Simulation summary

Calculations on GaB4P5 in R3m with r2SCAN yield a mean atomic volume of 13.2 Å³ per atom.

In experiments on Mg2GeO4 (Fd-3m), the volume is 10.01 Å³/atom (diffraction). Calculations on Mg$_{2}$GeO$_{4}$ (magnesium orthogermanate) in P$\bar{3}$m1, #164 with r2SCAN+D3(BJ) yield a mean atomic volume of 10.8 Å³ per atom.

Calculations on Sr2AuSb in I4/mmm with LDA yield a mean atomic volume of 28.4 Å³ per atom.

Calculations on Ca$_{4}$SnP in P4/mmm, #123 with MS2 yield a mean atomic volume of 30.9 Å³ per atom.

Calculations on SrIrZn in Imma, #74 with optB86b-vdW yield a mean atomic volume of 19.5 Å³ per atom.

Calculations on LiSnP in R$\bar{3}$m, #166 with r2SCAN yield a mean atomic volume of 20.6 Å³ per atom.

Calculations on ZnPbGeO$_{4}$ in Pmc2$_{1}$, #26 with r2SCAN+rVV10 yield a mean atomic volume of 12.8 Å³ per atom.

With TM, we obtain for HfZrO$_{4}$ (HZO) in Pmn2$_{1}$, #31 a mean atomic volume of 10.0 Å³ per atom.

Calculations on InGaBP3 in P3m1 (-0.5% biaxial strain in the (0001) plane) with r2SCAN yield a mean atomic volume of 18.9 Å³ per atom.

When KLiSO4 (P63) is measured, the volume is 14.12 Å³/atom (diffraction). With r2SCAN, we obtain for KLiSO$_{4}$ (lithium potassium sulfate) in F$\bar{4}$3m, #216 a mean atomic volume of 15.8 Å³ per atom.

With r2SCAN, we obtain for Ca$_{2}$SrMg in Cmmm, #65 a mean atomic volume of 40.5 Å³ per atom.

Calculations on MgW2Si2 in P4/mbm with PET-OMat-S (machine-learned potential) yield a mean atomic volume of 14.8 Å³ per atom.

As measured, unstrained GaP (F-43m) has a volume of 20.24 Å³/atom (diffraction). Calculations on wurtzite gallium phosphide (+0.75% (10$\bar{1}$0) biaxial strain) with r2SCAN+D3(BJ)-ATM yield a mean atomic volume of 20.3 Å³ per atom.

Calculations on Nb$_{5}$Pd in Cmmm, #65 (+1% (010) biaxial strain) with PBEsol yield a mean atomic volume of 17.1 Å³ per atom.

Calculations on CrIrSe in Cmcm, #63 with rVV10 yield a mean atomic volume of 18.4 Å³ per atom.

Calculations on MgSe$_{2}$ in I4/mcm, #140 with PBEsol yield a mean atomic volume of 20.5 Å³ per atom.

With mBEEF, we obtain for wurtzite beryllium selenide in P6$_{3}$mc, #186 (+1.5% (11$\bar{2}$0) biaxial strain) a mean atomic volume of 17.5 Å³ per atom.

With PET-MAD-S 1.6 (machine-learned potential), we obtain for Ti8CuRuRh2 in I4/mmm a mean atomic volume of 15.2 Å³ per atom.

Calculations on D022-Mn$_{3}$Ga (+2% [001] uniaxial strain) with r2SCAN yield a mean atomic volume of 13.4 Å³ per atom.

Calculations on Hf$_{2}$TiGeO$_{8}$ in C222, #21 with PBEsol yield a mean atomic volume of 12.4 Å³ per atom.

With PBEsol, we obtain for MoVN$_{2}$ in P$\bar{6}$, #174 a mean atomic volume of 9.1 Å³ per atom.

With HSE06, we obtain for Sn3Ge2C in I-4m2 a mean atomic volume of 23.9 Å³ per atom.

With PET-OMat-S (machine-learned potential), we obtain for Ca$_{2}$HfS$_{4}$ in I4/mmm, #139 a mean atomic volume of 24.6 Å³ per atom.

With HSE06, we obtain for CaAs$_{2}$ in P2$_{1}$/m, #11 a mean atomic volume of 23.1 Å³ per atom.

With AM05, we obtain for BaCuP in P$\bar{6}$m2, #187 a mean atomic volume of 22.5 Å³ per atom.

When K2AlF5 (P4/mmm) is measured, the volume is 16.45 Å³/atom (diffraction). With r2SCAN, we obtain for K$_{2}$AlF$_{5}$ (potassium pentafluoroaluminate) in P4/mmm, #123 a mean atomic volume of 16.1 Å³ per atom.

With HSE06, we obtain for In$_{2}$AlGaTe$_{4}$ in I$\bar{4}$2m, #121 a mean atomic volume of 30.9 Å³ per atom.

Calculations on SrYInSnO$_{6}$ in R3, #146 with r2SCAN yield a mean atomic volume of 14.1 Å³ per atom.

Calculations on Ba$_{2}$LaTaO$_{6}$ in Fm$\bar{3}$m, #225 with r2SCAN yield a mean atomic volume of 16.4 Å³ per atom.

Calculations on Cd$_{5}$S$_{2}$Te$_{3}$ in Imm2, #44 with r2SCAN yield a mean atomic volume of 30.9 Å³ per atom.

Calculations on InCu in P63/mmc with HSE06 yield a mean atomic volume of 19.2 Å³ per atom.

With PET-OMAD-S (machine-learned potential), we obtain for ZrFeRhGa in F$\bar{4}$3m, #216 (pressurized to 3 GPa) a mean atomic volume of 14.0 Å³ per atom.